DFT results

## Ge6Ni23Se4 [C222]
r2SCAN+rVV10 results
volume per atom: 12.3 A^3/atom

## As2CaO6 [P-31m]
SCAN results
volume per atom: 11.4 A^3/atom

## AsS3Ti3 [P63/m]
DFT (r2SCAN) results
volume per atom: 20.0 A^3/atom

## N2SnSr [R-3m]
r2SCAN+rVV10 results
volume per atom: 14.3 A^3/atom

## KLaPd2 [Pmmn]
DFT (r2SCAN) results
volume per atom: 28.2 A^3/atom

## N2TeTh2 [P42/nmc]
DFT (r2SCAN) results
volume per atom: 25.8 A^3/atom
expt.: N2TeTh2 (I4/mmm): volume 21.81 Å³/atom (diffraction)

## Tb6ThSe8 [C2/m]
DFT (r2SCAN) results
volume per atom: 25.7 A^3/atom

## LiO23YZr11 [P1]
DFT (r2SCAN) results
volume per atom: 12.1 A^3/atom

## MoScW2 [P4/nmm]
DFT (r2SCAN) results
volume per atom: 17.7 A^3/atom

## Co2RhW [Cmcm]
DFT (r2SCAN) results
volume per atom: 12.5 A^3/atom

## AgBO5SiZn [I-4]
DFT-PBEsol results
volume per atom: 15.2 A^3/atom

## Ba2SrZrW2O5N4 [Cc]
r2SCAN+rVV10 results
volume per atom: 14.2 A^3/atom

## Cu12Se24Si6Sr5Zr [C2]
r2SCANh results
volume per atom: 23.1 A^3/atom

## GaGe3MoSc [C2]
DFT (r2SCAN) results
volume per atom: 16.3 A^3/atom

## TiAl2Ge [I-4m2]
DFT (LDA) results
volume per atom: 14.8 A^3/atom

## A15 V3Sb [Pm-3n]
DFT (r2SCAN) results
volume per atom: 14.8 A^3/atom
expt.: volume 15.07 Å³/atom (diffraction)